MACE-MPA-0 (machine-learned potential) predicts that Pr₂Zr₂O₅S₂ [I4/mmm] has a formation enthalpy of -3.12 eV per atom. DFT (LDA) gives C₁₄H₁₆Ag₂N₆O₈ [P-1] (at 4 GPa) a cell volume per atom of 8.1 Å3/atom. As measured, C14H16Ag2N6O8 (P-1) at ambient pressure has a volume of 9.93 Å³/atom (173 K, diffraction). DFT-PBEsol gives MgGeP2 [Amm2] a formation enthalpy of -0.17 eV per atom. EAM (force field) gives FeCo₃Ni₂ [Amm2] a bulk modulus B_0 of 168 GPa. r2SCAN+rVV10 predicts that NiCl2 [P21/c] (on the lattice of PdCl2) has a calculated E_gap of 0.33 eV. When unstrained NiCl2 (phase not stated) is measured, the band gap is 4.7 eV (charge-transfer gap). PET-OMat-S (machine-learned potential) predicts that W₆PtRh [P4/mmm] (uniaxial [001] strain of +2%) has a cell volume per atom of 15.8 Å3/atom. DFT-PBEsol predicts that ordered K₂PtTe₁.₅Se₀.₅ [Cm] ((100) in-plane biaxial strain of +1.6%, no out-of-plane cell relaxation) has a calculated E_gap of 0.72 eV. MGGAC gives ordered CsEuP₀.₅As₀.₅ [P4mm] a net magnetic moment μ of 2.33 μ_B/atom. DFT-r2SCAN predicts that RuCo2CuAl4 [I4/mmm] (+1.5% biaxial strain in the (001) plane) has a length of lattice vector a of 4.004 angstrom, a c lattice constant of 12.27 angstrom, a mass density of 6.590 g/cc, a mean NN distance of 2.465 angstrom, a minimum first-shell distance around Co of 2.425 angstrom and a largest Co–ligand distance in the first coordination shell of 2.500 angstrom. DFT (LDA) predicts that hexagonal WC [P-6m2] (-1.2% uniaxial strain along [1-100]) has a cell volume per atom of 10.1 Å3/atom. When unstrained WC (P-6m2) is measured, the volume is 10.38 Å³/atom (diffraction). DFT-r2SCAN predicts that TiMo₃ [R-3m] ((11-20) in-plane biaxial strain of +1.5%) has a density of states N(E) averaged over approximately E_F ± 0.2 eV of 0.772 states/eV per atom, an average v_F of 5.448 10⁵ m/s, a ΔE vs. the undeformed cell of 6.842 meV per atom and an average in-plane normal stress (+ tensile, − compressive) of 4.750 GPa. DFT-HSE06 predicts that InAl4PSb4 [I-4] has a calculated E_g^dir of 2.059 eV.